Calculated properties

| Compound | Space group | System | Functional | Remark | Calculated direct band gap [eV] | observed |
|---|---|---|---|---|---|---|
| InSbS3 | - | two-dimensional structure | HSE06 | - | 2.003 | - |
| Sc2Ge2Te5 | P-3m1 | at 4 GPa | PBEsol0 | - | 1.414 | - |
| K2SeBr6 (potassium hexabromoselenate) | Fm-3m | -0.5% uniaxial strain along [110] | PBE0 | - | 3.427 | - |
| BiScSe2Te | R3m | - | GW (G0W0@PBEsol) | - | 1.905 | - |
| PbCd3S4 | R3m | - | optB88-vdW | - | 1.279 | - |
| calcite-type aluminum orthoborate | - | - | r2SCAN | - | 6.960 | - |
| H2Cd2SiO5 | Imm2 | - | HSE06@PBE | - | 4.119 | - |
| SiGe | Pmma | +0.5% biaxial strain in the (001) plane | HSE06@PBE | - | 1.155 | - |
| SnSi3Ge4 | P3m1 | - | rSCAN | doubtful: the gap is so narrow that the bands may be crossed or inverted | 0.023 | - |
| Li2SbNbO6 | R3 | - | HSE06 | - | 4.467 | - |
| A-type lutetium oxide | P-3m1 | - | HSE06@PBE | - | 5.473 | Lu2O3 (Ia-3): band gap 5.79 eV (optical spectra) |
| delafossite silver aluminate | R-3m | - | HSE06 | - | 4.441 | - |
| Pb2HfTiO6 | P4/mmm | - | PBEsol | - | 1.614 | - |
| TiSi2O6 | C2 | - | r²SCANh | - | 5.749 | - |
| SbSI (antimony sulfoiodide) | P2_1/m | -1.5% uniaxial strain along [100] | HSE06@PBE | doubtful: the cells may differ in a second way, such as a distortion that only some of them made, so their differences needn't come from the stated change | 2.146 | unstrained SbSI (phase not stated): smallest direct gap 2.03 eV (thermoabsorption) |
| B1 cesium fluoride | - | - | HSE06 | - | 7.515 | - |
| InGa3Al3P7 | Cm | - | rSCAN | - | 1.936 | - |
| Be4Se3S | P-43m | -2% biaxial strain in the (111) plane | PBE | - | 2.429 | - |
| B4N3As | P-6m2 | - | WC | - | 0.333 | - |
| W2SeTe3 | P3m1 | - | rev-vdW-DF2 | - | 0.881 | - |
| CuInS2 | P63/mmc | - | r²SCAN+D4 | - | 1.304 | CuInS2 (tetragonal, I-42d): band gap 1.5 eV (direct) |
| CrO3 | Ama2 | - | LDA | - | 1.915 | optical gap 2.0 eV (crystalline) |
| BiSbSe3 | - | sheet, +4% biaxial strain in its plane | PBE+D3(BJ) | - | 0.929 | - |
| Ga2SeS | R3m | - | PBE+D3(BJ) | - | 1.162 | - |
| YAlN2 | R3m | - | HSE06@PBE | - | 3.623 | - |
| Mg2ZrGeO6 | R3 | - | PBE | - | 3.863 | - |
| Mg3Se2Te | P3m1 | -1.5% biaxial strain in the (0001) plane | PBEsol | - | 1.521 | - |
| SnSi3O8 | P-4m2 | - | HSE06@PBE | - | 5.578 | - |
| Al3PAs2 | I-4m2 | - | HSE06@PBE | - | 2.534 | - |
| AlBN2 | R3m | +1% uniaxial strain along [0001], other dimensions held | HSE06@PBE | - | 5.329 | - |
| Ga2AlAs3 | Imm2 | - | HSE06@PBE | - | 1.719 | - |
| Ge2Sb2Te5 | Cm | +3% uniaxial strain along [001], other dimensions held | HSE06 | doubtful: the gap is so narrow that the bands may be crossed or inverted | 0.250 | unstrained Ge2Sb2Te5 (alloy, P-3m1): optical gap 0.5 eV (optical absorption edge) |